DFT results

Compound	Space group	System	Method	Remark	Result	experimental value
hcp Cu	-	-	LDA	without LO-TO splitting	highest optical phonon frequency at Γ 279 cm⁻¹	-
AuSr₄Zn₃	Pmm2	(001) plane strained biaxially by -3%, remaining dimensions unchanged	PBEsol	-	near-Fermi-level density of states (DOS, window half-width ≈ 0.2 eV) 0.739 states/eV per atom; mean in-plane stress (negative in compression) -2.424 GPa	-
H₄Mg₂Pd	I4/mmm	-	SOGGA11	-	cell volume per atom 9.4 Å3/atom	-
C₇Si₄Zr₃	R3m	-	SevenNet-0 (machine-learned potential)	-	lowest zone-centre optic mode frequency (negative when imaginary) 40.54 cm⁻¹	-
Co₄Hf₅Rh	P4/mmm	-	MACE-MPA-0 (machine-learned potential)	-	formation energy per atom -0.49 eV per atom	-
NiO₃Sc	Pnma	moments aligned ferromagnetically	TASK	-	magnetic moment per atom 0.20 μ_B/atom	-
CoCuIn	I4mm	P = 8 GPa	PBEsol+SOC	-	near-Fermi-level density of states (DOS, window half-width ≈ 0.2 eV) 0.638 states/eV per atom	-
CaBi2HfO6	P-6m2	-	rSCAN	-	calculated VBM–CBM gap 0.94 eV	-
TeZn	P6₄22	-	MACE-MPA-0 (machine-learned potential)	-	cell volume per atom 26.6 Å3/atom	TeZn (F-43m): volume 28.08 Å³/atom (diffraction)
Al₃Pd₂Sc	P6/mmm	-	PET-OMat-S (machine-learned potential)	-	lowest zone-centre optic mode frequency (negative when imaginary) -70.57 cm⁻¹	-
AlCaLaS₄	P2₁/m	-	r2SCAN	-	formation energy per atom -2.03 eV per atom	-
Si2GeSn	Pmm2	+1.5% biaxial strain in the (001) plane	GFN1-xTB (tight binding)	-	lowest zone-centre optic mode frequency (negative when imaginary) 60.83 cm⁻¹	-
S₄Se₂Sn₂Zr	C2/m	-	rev-vdW-DF2	-	formation energy per atom -0.77 eV per atom	-
NiRh₂Ti₃	P4/mmm	-	r2SCAN	-	cell volume per atom 14.3 Å3/atom	-
W2Mo2S2Te5Se	Cm	-	r2SCAN+D3(BJ)	-	average electron effective mass 0.66 m0	-
AsO₁₆P₂SbSc₄	Immm	-2.4% [010] uniaxial strain	SevenNet-l3i5 (machine-learned potential)	-	elastic strain energy 7.050 meV atom⁻¹; uniaxial tensile stress (negative in compression) -9.188 GPa	-
HfPtS₂Se₂	Cm	-	rVV10	-	formation energy per atom -0.88 eV per atom	-
Cl₄Cs₂I₂Sn	I4/mmm	-	BEEF-vdW	-	VRH shear modulus G 4.95 GPa; E_VRH 12.70 GPa; C11 17.01 GPa; C12 5.73 GPa; C13 7.64 GPa	-
NbSeTe	-	2D sheet, cell parameters taken from MoSeTe	LDA	doubtful	work function 5.08 eV	-
LaLuAl2O6	P4/mmm	at 12 GPa	r2SCAN	-	directional harmonic mean hole mass ⟨1/mh*⟩⁻¹ 0.869 m0	-
C₁₆H₃₀Si₂	P-1	P = 1.5 GPa	rVV10	doubtful: the cell isn't fully relaxed	average electron effective mass 3.94 m0	-
CaSeO4	I41/a	-	HSE06@PBE	-	calculated lowest direct bandgap 5.699 eV	-
α-quartz SiO2	P3221	+1.5% shear strain between [0001] and [11-20]	BKS (force field)	-	elastic strain energy 0.448 meV atom⁻¹; τ_shear 0.755 GPa	-
Ba2SbBr	R-3m	-	HSEsol	-	calculated VBM–CBM gap 1.40 eV	-
MgPb₂Se₃	Immm	-	PET-OMat-S (machine-learned potential)	-	formation energy per atom -0.74 eV per atom	-
ScAuTe2	R-3m	-	HISS	-	cell volume per atom 26.4 Å3/atom	-
C₁₈H₄F₄N₄S₄	P-1	P = 1 GPa	HSE06+D3	-	longest H bond length in the first coordination shell 1.082 Å; ΔV/V0 -7.006 %	-
Al₂Ti	P6₄22	-	rev-vdW-DF2	-	near-Fermi-level density of states (DOS, window half-width ≈ 0.2 eV) 1.256 states/eV per atom	-
Ge₇Si	P-4m2	+2% [100] uniaxial strain	Tersoff (force field)	-	elastic strain energy 3.955 meV atom⁻¹; uniaxial tensile stress (negative in compression) 2.841 GPa	-
CGaHfZr	P3m1	cell parameters taken from ZrNbGaC	r2SCAN+rVV10	-	near-Fermi-level density of states (DOS, window half-width ≈ 0.4 eV) 0.330 states/eV per atom	-
Au₂CuIn₄	R-3m	cell parameters taken from Au₂CuSn₄	BEEF-vdW	-	near-Fermi-level density of states (DOS, window half-width ≈ 0.2 eV) 0.434 states/eV per atom	-
BiCu₃InSn₃	Pmm2	P = 4.5 GPa	HSE06	-	near-Fermi-level density of states (DOS, window half-width ≈ 0.2 eV) 0.256 states/eV per atom	-